At the r2SCAN+D3(BJ) level, WTaSSe$_3$ (P$\bar{3}$m1, No. 164) (at p = 2 GPa) shows a volume of 19.9 A^3/atom.
According to PBEsol, L12 TiPt3 (Pm-3m) (-0.5% uniaxial strain along [001]) has a computed energy band gap of 0.00 eV.
According to r²SCAN, Hf$_3$MgN (Pm$\bar{3}$m, No. 221) has a D(E) averaged from about 0.2 eV below to about 0.2 eV above E$_F$ of 0.550 states/eV per atom, a polycrystalline shear modulus in the Voigt-Reuss-Hill approximation of 65.56 GPa, an isotropic Young's modulus in the Voigt–Reuss–Hill (VRH) scheme of 171.4 GPa, an elastic tensor component C$_{11}$ of 233.0 GPa, an elastic tensor component C$_{12}$ of 105.4 GPa and an elastic tensor component C$_{44}$ of 66.76 GPa.
According to PBEsol, GaB$_4$P$_5$ (R3m, No. 160) (-1% isotropic strain within the (0001) plane) has a D(E) averaged from about 0.2 eV below to about 0.2 eV above E$_F$ of 0.117 states/eV per atom, a strain energy E$_s$ of 2.636 meV/atom and an average in-plane normal stress (+ tensile, − compressive) of -3.375 GPa.
At the r²SCAN level, AgScTeSe (P2/m, No. 10) shows a m$_e$* of 0.36 m0.
At the r²SCAN level, InCr$_4$Mo (F$\bar{4}$3m, No. 216) (in the MoCr$_4$Al lattice) shows a mean nearest-neighbour (NN) spacing of 2.509 Å and a mean distance d$_{avg}$ of the 16 nearest atoms from the In site of 2.819 Å.
At the r²SCAN level, TaLa$_2$NaO$_6$ (P2$_1$/c, No. 14) (-0.5% isotropic strain within the (001) plane) shows a strain energy E$_s$ of 0.522 meV/atom and an average in-plane normal stress (+ tensile, − compressive) of -1.045 GPa.
In experiments on TlCl (Pm-3m), the volume is 29.68 Å³/atom (diffraction). At the PBEsol level, B1 TlCl shows a volume of 31.7 A^3/atom.